crystal; space group; case; functional; result; experiment
ZrPd2O6 (zirconium palladium oxide); P-31m; (11-20) face, 7.6 Å thin film; HSE06; specific surface energy 1.75 J m⁻²; -
Ba4Mg3Ag intermetallic; P4/mmm; (110) face, 5.9 Å thin film; r²SCAN; specific surface energy 0.41 J m⁻²; -
La2Pd4P3 (lanthanum palladium phosphide); I-4m2; (100) face, 6.2 Å thin film; r²SCAN; "average nearest-neighbour interatomic distance 2.524 Å; film thickness (nucleus to nucleus) 4.498 Å; shortest interatomic distance 2.296 Å"; -
delafossite AgAlO2; R-3m; Al-site Cr, on 1 of 16 sublattice sites; r²SCAN+rVV10; substitutional energy 2.13 eV; -
K2MgH4 (potassium magnesium hydride); I4/mmm; (001) face, 13.4 Å thin film; HSE12s; ionization potential (IP) 4.20 eV; -
TaNi4Ga; C2/m; (100) surface, 8.5 Å film; HISS; density of electronic states g(E) within roughly 0.2 eV on either side of the Fermi level 0.367 states/eV per atom; -
KTlSe3 (potassium thallium selenide); Cmc2_1; -; TASK; effective mass of electrons 0.35 mₑ; -
Cu2GeS3; Imm2; (100) face, 3.7 Å thin film; HSE06; calculated bandgap 1.93 eV; bulk Cu2GeS3 (Cc): band gap 1.59 eV (exciton photoluminescence)
MnFeGe; Pmmn; -; GGA-PBEsol; E_f -0.13 eV per atom; -
WTiO4; -; (110) film, about 7 Å thick ({100} on the underlying tetragonal axes), with Te for the outermost O; GGA-PBEsol; density of electronic states g(E) within roughly 0.2 eV on either side of the Fermi level 0.332 states/eV per atom; -
ZrNiCuAl intermetallic; P-6m2; (11-20) face, 4.1 Å thin film; r²SCAN; specific surface energy 1.98 J m⁻²; -
K2CdSnS4 (potassium cadmium tin sulfide); I-4; (100) face, 7.2 Å thin film; HSE06; specific surface energy 0.22 J m⁻²; -